When Cs2HgSe2 (space group Pbam, orthorhombic) is calculated with PBE0, the formation energy per atom is -1.01 eV/atom. We ran r²SCAN+rVV10, corrected for spin-orbit coupling on MgZn2-type HfAl2 and found that its formation energy per atom is -0.51 eV/atom. We ran QSGW with the vertex on chalcopyrite CdSnAs2 (space group I-42d, tetragonal) (geometry optimized with HSE06) and found that its calculated E_gap is 0.26 eV. When it is measured, the band gap is 0.26 eV (chalcopyrite, 298 K). We ran hybrid DFT (HSE06) on perovskite KCoF3 (space group Pm-3m) and found that its mean atomic volume is 13.6 Å3/atom. In experiments on KCoF3 (Pm-3m), the volume is 13.49 Å³/atom (diffraction). When BiCu3O2(SeO3)2Cl francisite is calculated with BLYP, the calculated E_gap is 0.52 eV. We ran PBE+D3 on B1 BaTe and found that its formation energy per atom is -1.81 eV/atom. Experimentally, BaTe (Fm-3m) has a formation enthalpy of -269.6 kJ/mol. We ran DFT (PBE) on rock-salt EuS (space group Fm-3m) and found that its unit-cell parameter a is 5.850 Å. Experimentally, it has a = 5.968 Å (fcc, 298 K). We ran DFT (LDA) on monoclinic CsH2PO4 (space group P21/m, monoclinic) and found that its mean atomic volume is 13.5 Å3/atom. In experiments on it, the volume is 14.67 Å³/atom (diffraction). We ran DFT (r2SCAN) on CeIn3 (space group Pm-3m, cubic) and found that its cohesive energy per atom is 3.34 eV/atom. When Tl4CdI6 (space group P4/mnc, tetragonal) is calculated with DFT (PBEsol), the calculated E_gap is 1.79 eV. In the lab, it shows a band gap of 2.8 eV. When Cs2Hg3S4 (space group Ibam, orthorhombic) (based on the r²SCAN-rVV10 crystal structure) is calculated with GLLB-SC, the calculated minimum direct band gap is 3.61 eV. Experiment gives it a band gap of 2.81 eV (direct). We ran RPBE on AlSb and found that its electronic dielectric constant is 11.9. As measured, it has an electronic permittivity of 10.2 (optical dielectric constant). When Ni2SiO4 (space group Fd-3m) is calculated with vdW-DF2, the mean atomic volume is 10.1 Å3/atom. Measurements on it find a volume of 9.30 Å³/atom (296 K, diffraction). When Tl6SI4 (space group P4/mnc, tetragonal) is calculated with AM05, the unit-cell parameter a is 9.360 Å and the unit cell dimension c is 9.767 Å. Experiment gives Tl6SI4 (P4/mnc) a = 9.176, c = 9.588 Å (293 K, diffraction). We ran vdW-DF-cx on CsGeB3O7 (space group Pna21, orthorhombic) and found that its unit-cell parameter a is 9.584 Å, its b-axis lattice constant is 9.730 Å and its unit cell dimension c is 7.027 Å. As measured, it has a = 9.542, b = 9.823, c = 7.009 Å (293 K, diffraction, on the paper's own axes). We ran BEEF-vdW on HgCr2Se4 (space group Fd-3m, cubic) and found that its unit-cell parameter a is 11.000 Å. Measurements on HgCr2Se4 (Fd-3m) find a = 10.725 Å (spinel). We ran RPBE on double perovskite Ba2MgWO6 (space group Fm-3m, cubic) and found that its unit-cell parameter a is 8.260 Å. Measurements on it find a = 8.098 Å. When tetragonal Na3SbS4 (space group P-421c, tetragonal) is calculated with rev-vdW-DF2, the formation energy per atom is -0.82 eV/atom. We ran HSE06+D3 on spinel-type K2Hg(CN)4 and found that its mean atomic volume is 23.4 Å3/atom. Experimentally, it has a volume of 23.61 Å³/atom (diffraction). We ran optB88-vdW on Co3Al2Si3O12 (space group Ia-3d) (remark: in its own antiferromagnetic order) and found that its net spin moment is 0.00 μB per atom. We ran vdW-DF-cx on Magnéli phase Ti4O7 and found that its calculated E_gap is 0.00 eV. When Ti4O7 (phase not stated) is measured, the optical gap is 0.25 eV (low-temperature phase, absorption onset near 5 um, optical absorption onset). When Li2ZnGe (space group F-43m) is calculated with r²SCANh, the unit-cell parameter a is 6.089 Å. When it is measured, a = 6.14 Å. When Zr2Ga (space group I4/mcm, tetragonal) is calculated with DFT (PBE), the unit-cell parameter a is 6.724 Å and the unit cell dimension c is 5.436 Å. In experiments on Zr2Ga (I4/mcm), a = 6.708, c = 5.437 Å (diffraction). We ran r²SCAN+rVV10 on andradite (Ca3Fe2Si3O12) and found that its unit-cell parameter a is 12.030 Å. Experiment gives it a = 12.048 Å (andradite, synthetic end member). We ran G₀W₀@PBE on Bi7O5F11 (space group C2, monoclinic) (single point on the r2SCAN geometry) and found that its calculated minimum direct band gap is 5.74 eV. In experiments on Bi7O5F11 (C2), the band gap is 4.05 eV (UV-vis diffuse reflectance). When Cs2Sb (space group Pnma, orthorhombic) (based on the r²SCAN-rVV10 crystal structure) is calculated with PBE0, the calculated E_gap is 1.50 eV. When K3B6O10Cl (space group R3m) is calculated with r²SCAN+rVV10, the mean atomic volume is 12.8 Å3/atom. When it is measured, the volume is 12.91 Å³/atom (293 K, diffraction). We ran PBE0 on monoclinic TlGaSe2 and found that its calculated minimum direct band gap is 2.81 eV. We ran revTPSS on Cr2SiO4 (space group Fddd) and found that its formation energy per atom is -1.99 eV/atom. We ran hybrid DFT (HSE06) on Cs2In2(Te4O10)(TeO3)2 (space group P-1, triclinic) (single point on the r2SCAN geometry) and found that its calculated E_gap is 4.34 eV. When B2 ZrCo is calculated with PBE0, the net spin moment is 0.49 μB per atom. We ran r²SCAN+D4 on TlAgTe2 (space group I-4m2, tetragonal) and found that its mean atomic volume is 29.4 Å3/atom. As measured, TlAgTe2 (I-4m2) has a volume of 29.23 Å³/atom (diffraction).